r2SCAN predicts that BaBePH (space group P3m1) has a volume of 17.4 A^3/atom.

rMS-RPBEl predicts that the neutral point defect C_{i} in CaPt6B2 (space group P-31m) (27-atom cell, chemical potentials of the pure elements) (remark: doubtful: it includes the strain energy of another functional's geometry) has a formation enthalpy of 2.10 eV.

PBEsol predicts that Sc4Rh5In(1 1 0) (space group P4/mmm) (6.8 Å thin film) has an E_vac − EF of 4.25 eV.

r2SCAN predicts that the point defect Sb_{Bi} in CaCuBi (space group P4/nmm) (sublattice concentration 1/8) has a near-Fermi-level density of states (DOS, window half-width ≈ 0.4 eV) of 0.116 states/eV per atom.

PBEsol gives V2WSiGe5 (space group P1) a formation enthalpy of -0.22 eV/atom.

LDA gives the point defect Cl_{O} in Sn2OF5 (space group C2/m) (sublattice concentration 1/4) (remark: doubtful: it includes the strain energy of another functional's geometry) a substitution energy of 3.69 eV.

LAK gives cubic molybdenum monocarbide a volume of 10.6 A^3/atom.

PBEsol predicts that InAl2NAs2 (space group P3m1) has a volume of 20.0 A^3/atom.

WC gives the neutral point defect Sc_{Bi} in a sheet of ScBiTe3 (supercell of 35 atoms) (remark: doubtful) a conduction band minimum below the vacuum level of 4.59 eV.

r2SCAN predicts that RhPt2CuAl8 (space group P422) has an a of 5.994 Å and a unit cell dimension c of 5.195 Å.

vdW-DF2 predicts that GaAl3AsP2Bi (space group Cm) has a modulus of rigidity (Hill average) of 35.16 GPa, a Hill-averaged Young's modulus of 86.12 GPa, a Γ-point frequency of the computational cell's topmost phonon branch of 360.0 cm⁻¹, a Poisson's ratio (Voigt–Reuss–Hill average) of 0.225, a polycrystalline longitudinal elastic wave velocity vl of 4.969 km s⁻¹ and a transverse sound velocity vt of the polycrystalline aggregate of 2.960 km s⁻¹.

r2SCANh predicts that scheelite-type lutetium orthovanadate (space group I41/a) has a computed E_gap of 3.78 eV. When LuVO4 (I41/amd) is measured, the band gap is 3.87 eV (luminescence excitation spectra).

HSE06 gives ordered In0.25Ga0.75P0.25As0.75(11-20) (space group R3m) (10.1 Å thin film) a computed E_gap of 1.43 eV.

HSE06 gives Cs2TeCl4Br2(1 0 0) (space group I4/mmm) (11.3 Å thin film) a computed minimum direct energy gap of 3.343 eV.

r2SCAN+SOC gives the point defect Zr_{Nb} in NbIr2Rh (space group P4/mmm) (sublattice concentration 1/8) a near-Fermi-level density of states (DOS, window half-width ≈ 0.4 eV) of 0.448 states/eV per atom.

HSE12 gives SrZnBiH(11-20) (space group P3m1) (13.5 Å thin film) a conduction band minimum below the vacuum level of 2.67 eV.

BEEF-vdW gives the point defect Sc_{Mo} in scheelite-type strontium molybdate (sublattice concentration 1/4) a substitution energy of 4.22 eV.

r2SCAN+D3(BJ) predicts that IrGaO4 (space group I41md) has a near-Fermi-level density of states (DOS, window half-width ≈ 0.4 eV) of 0.351 states/eV per atom.

HSE06 gives LaIrO4(0 0 1) (space group P21/c) (3.7 Å thin film) a computed E_gap of 2.10 eV.

r2SCAN gives the point defect Sn_{Al} (site 3 of 5) in Ba2Al7Ge (space group P-4m2) (sublattice concentration 1/28) a near-Fermi-level density of states (DOS, window half-width ≈ 0.4 eV) of 0.256 states/eV per atom.

v2-sregTM gives RuNiAl12 (space group Amm2) a near-Fermi-level density of states (DOS, window half-width ≈ 0.4 eV) of 0.402 states/eV per atom.

r2SCAN gives Nb substituting for Sc in ScTe (space group P63/mmc) (1 in 16) an a of 4.103 Å, a unit cell dimension c of 13.82 Å, a mean distance between the dopant and its 6 nearest neighbours of 2.958 Å and a relative change in mean atomic volume of -0.734 %.

r2SCAN gives P substituting for Se in Zr5Sb3Se (space group P63/mcm) (1 in 4) an a of 8.532 Å, a unit cell dimension c of 6.128 Å, a mean distance between the dopant and its 6 nearest neighbours of 2.600 Å and a relative change in mean atomic volume of -0.403 %.

PBEsol gives CsKNa2Mg4Bi4 (space group I4mm) (remark: doubtful: the gap is so narrow that the bands may be inverted) a hole effective mass mh* harmonically averaged over directions of 0.414 m_0.